First-principles data

Within MACE-MPA-0 (machine-learned potential), AuAlTi2O6 (Pmm2) (at 15 GPa) is found to have a volume of 11 Å³ per atom.
Within PBE, VNb2ScB4 (#1) (ordered P1 structure with 50% unlike-atom pairs) is found to have a volume of 11 Å³ per atom.
Within LDA, SnAg (#166) is found to have a volume of 21 Å³ per atom.
MoRuN2 (#166) was studied in WC, where its volume equals 10 Å³ per atom.
Ge2BiGa3S8 (#21) was studied in PBE, where its volume equals 21 Å³ per atom.
Lu2MgO4 (#139) was studied in PBEsol, where its volume equals 11 Å³ per atom.
Ni6FePt (#225) was studied in PBEsol, where its volume equals 11 Å³ per atom.
PdGe (#119) was studied in r2SCAN, where its volume equals 17 Å³ per atom. In the lab, PdGe (Pnma) shows a volume of 15.75 Å³/atom (diffraction).